Cs2LiVO4 (space group F-43m) | r²SCAN | average volume per atom 18.2 Å^3/atom; vs lab value: Cs2LiVO4 (Cmc21): volume = 19.02 Å³/atom (diffraction)
hexagonal ScNiGa (space group P-62m) | r²SCAN | average volume per atom 15.3 Å^3/atom